PBEsol gives YCu2GaO4 [P-3m1] (remark: doubtful) a static permittivity of 12.2.
PBEsol predicts that Rb2Ni3S4 [Fmmm] (remark: doubtful) has a static permittivity of 10.2.
PBEsol gives Li2SeO4 (lithium selenate) [Cmcm] a static permittivity of 10.8.
PBEsol predicts that ScGaAl2N4 [P-42m] has a static permittivity of 10.4.
Experimentally, Bi0.5Na0.5TiO3 (alloy, R3c) has a static permittivity of 302.6 (ceramic, at 1 kHz). PBEsol gives NaBiTi2O6 (NBT) [P4mm] a static permittivity of 51.2.
When unstrained Ba2YNbO6 (Fm-3m) is measured, the static permittivity is 29 (ceramic, 300 K, at 4.9 GHz). PBEsol gives Ba2YNbO6 [Fm-3m] (+2% biaxial strain in the (111) plane) (remark: doubtful) a static permittivity of 113.7.
In the lab, Hf0.5Zr0.5O2 (orthorhombic Pca2_1 (ferroelectric), Pca21) shows a static permittivity of 32 (film, 10 nm, 300 K, capacitance-electric field measurement). PBEsol gives HfZrO4 [P-4m2] (-1% biaxial strain in the (001) plane) a static permittivity of 42.8.
PBE predicts that BeZnS2 [P3m1] (ε_biax = -3% in the (0001) plane) has a static permittivity of 8.0.
PBEsol predicts that B5P3As2 [R3m] (+1.5% uniaxial strain along [0001]) has a static permittivity of 9.7.
PBE gives ordered GeS0.5Se1.5 [C2] (-1.6% [001] uniaxial strain) a static permittivity of 10.2.
PBE gives SnGe2Si3N8 [Pm] (+2.4% biaxial strain in the (010) plane) a static permittivity of 10.4.
Experiment gives Al2O3 (hexagonal, R-3c) a static permittivity of 9.4. PBEsol gives theta-aluminium oxide a static permittivity of 8.8.
PBEsol gives scheelite-type hafnium germanate a static permittivity of 17.6.
PBEsol gives ordered Hf0.25Zr0.75O2 [P-42m] a static permittivity of 54.1.
PBE predicts that In2AlP3 [P3m1] (+1% biaxial strain in the (11-20) plane) (remark: doubtful) has a static permittivity of 13.2.
As measured, SiO2 (phase not stated) has a static permittivity of 4 (298 K). PBE+D3(BJ) gives SiO2 (silicon dioxide) [I4/mcm] a static permittivity of 3.9.
PBEsol predicts that ScTlS2 [P63/mmc] (ε_biax = -1% in the (10-10) plane) has a static permittivity of 26.2.
PBE gives BAlN2 [P3m1] a static permittivity of 9.9.
r2SCAN gives GaAl5P3As3 [P3m1] (ε_biax = -2% in the (0001) plane) a static permittivity of 10.1.
Measurements on ZnSe (F-43m) find a static permittivity of 9.2 (300 K). PBEsol predicts that wurtzite zinc(II) selenide (remark: doubtful) has a static permittivity of 10.0.
As measured, unstrained AlAs (zincblende, F-43m) has a static permittivity of 10.1 (300 K). PBEsol predicts that AlAs [P63mc] (on the lattice of AlP) has a static permittivity of 10.8.
Experiment gives Y2O3 (Ia-3) a static permittivity of 15 (approximate value). PBEsol predicts that A-type Y2O3 [P-3m1] has a static permittivity of 19.3.
PBE+D3(BJ) gives Si2CO2 [I-4m2] a static permittivity of 6.8.
PBE predicts that Al2CS [R3m] (ε_biax = -2.4% in the (0001) plane) has a static permittivity of 11.1.